First-principles data

Rb2Cu2Si8O19 (#11); r2SCAN; volume: 15.3 Å³/atom; vs measured: volume = 15.23 Å³/atom (diffraction)
MoMnGa (I4mm); r2SCAN; volume: 14.4 Å³/atom